Calculated properties

NaLi3Se2 (P-4m2) by GGA-PBEsol (remark: doubtful) → directionally averaged lattice thermal conductivity κL at 300 K 2.528 W m-1 K-1, phonon thermal conductivity perpendicular to the c-axis at 300 K 2.749 W m-1 K-1, lattice contribution to the c-axis thermal conductivity at 300 K 2.086 W m-1 K-1, lattice thermal conductivity (κxx + κyy + κzz)/3 at 300 K with one isotope per element 2.564 W m-1 K-1
LiVO2 (P63/mmc) by PET-OMAD-S (machine-learned potential) → directionally averaged lattice thermal conductivity κL at 300 K 35.50 W m-1 K-1, phonon thermal conductivity perpendicular to the c-axis at 300 K 49.92 W m-1 K-1, lattice contribution to the c-axis thermal conductivity at 300 K 6.663 W m-1 K-1, lattice thermal conductivity (κxx + κyy + κzz)/3 at 300 K with one isotope per element 36.35 W m-1 K-1
BaMg2N2 (P-3m1), at a pressure of 9 GPa by PET-OMat-S+D3(BJ) (machine-learned potential) → directionally averaged lattice thermal conductivity κL at 300 K 8.905 W m-1 K-1, phonon thermal conductivity perpendicular to the c-axis at 300 K 10.34 W m-1 K-1, lattice contribution to the c-axis thermal conductivity at 300 K 6.029 W m-1 K-1, lattice thermal conductivity (κxx + κyy + κzz)/3 at 300 K with one isotope per element 9.086 W m-1 K-1
Mg2ZnO3 (I4/mmm), at 16 GPa by PET-MAD-S 1.6 (machine-learned potential) → directionally averaged lattice thermal conductivity κL at 300 K 37.66 W m-1 K-1, phonon thermal conductivity perpendicular to the c-axis at 300 K 41.44 W m-1 K-1, lattice thermal conductivity (κxx + κyy + κzz)/3 at 300 K with one isotope per element 40.26 W m-1 K-1
MgZnS2 (P3m1), at a pressure of 4 GPa by PET-OMat-S (machine-learned potential) → directionally averaged lattice thermal conductivity κL at 300 K 14.64 W m-1 K-1, phonon thermal conductivity perpendicular to the c-axis at 300 K 15.69 W m-1 K-1, lattice contribution to the c-axis thermal conductivity at 300 K 12.53 W m-1 K-1, lattice thermal conductivity (κxx + κyy + κzz)/3 at 300 K with one isotope per element 15.31 W m-1 K-1
Hg4CdS5 (R3m) by r²SCAN (remark: doubtful) → directionally averaged lattice thermal conductivity κL at 300 K 0.837 W m-1 K-1, lattice contribution to the c-axis thermal conductivity at 300 K 0.569 W m-1 K-1, lattice thermal conductivity (κxx + κyy + κzz)/3 at 300 K with one isotope per element 0.841 W m-1 K-1
CuAlSSe (I2_12_12_1) by PET-MAD-S 1.6 (machine-learned potential) → directionally averaged lattice thermal conductivity κL at 300 K 4.613 W m-1 K-1, lattice thermal conductivity (κxx + κyy + κzz)/3 at 300 K with one isotope per element 4.645 W m-1 K-1
NaCl-type magnesium selenide, -2.25% [111] uniaxial strain by r²SCAN → directionally averaged lattice thermal conductivity κL at 300 K 11.47 W m-1 K-1, phonon thermal conductivity perpendicular to the c-axis at 300 K 11.12 W m-1 K-1, lattice contribution to the c-axis thermal conductivity at 300 K 12.17 W m-1 K-1, lattice thermal conductivity (κxx + κyy + κzz)/3 at 300 K with one isotope per element 11.87 W m-1 K-1
Ge3Si (P-4m2), at a pressure of 2 GPa by PET-OMat-S (machine-learned potential) → directionally averaged lattice thermal conductivity κL at 300 K 50.47 W m-1 K-1, phonon thermal conductivity perpendicular to the c-axis at 300 K 52.19 W m-1 K-1, lattice contribution to the c-axis thermal conductivity at 300 K 47.04 W m-1 K-1, lattice thermal conductivity (κxx + κyy + κzz)/3 at 300 K with one isotope per element 57.00 W m-1 K-1
BeZnTe2 (P-4m2) by GGA-PBEsol → directionally averaged lattice thermal conductivity κL at 300 K 21.78 W m-1 K-1, phonon thermal conductivity perpendicular to the c-axis at 300 K 23.07 W m-1 K-1, lattice contribution to the c-axis thermal conductivity at 300 K 19.20 W m-1 K-1, lattice thermal conductivity (κxx + κyy + κzz)/3 at 300 K with one isotope per element 23.68 W m-1 K-1
YVO4 (I41/amd) by PET-OMAD-S (machine-learned potential) → directionally averaged lattice thermal conductivity κL at 300 K 8.164 W m-1 K-1, phonon thermal conductivity perpendicular to the c-axis at 300 K 6.634 W m-1 K-1, lattice contribution to the c-axis thermal conductivity at 300 K 11.22 W m-1 K-1, lattice thermal conductivity (κxx + κyy + κzz)/3 at 300 K with one isotope per element 8.175 W m-1 K-1 [experiment: thermal conductivity = 7 W/(m K) (single crystal, along a, undoped, approximate literature average), thermal conductivity = 8.9 W/(m K) (in the basal plane, 295 K, quasi-one-dimensional flash method), thermal conductivity = 9.5 W/(m K) (single crystal, along c, undoped, approximate literature average)]
CdHgS2 (P3m1), superlattice with 1/1 periodicity by GGA-PBEsol → directionally averaged lattice thermal conductivity κL at 300 K 2.833 W m-1 K-1, phonon thermal conductivity perpendicular to the c-axis at 300 K 3.135 W m-1 K-1, lattice thermal conductivity (κxx + κyy + κzz)/3 at 300 K with one isotope per element 2.874 W m-1 K-1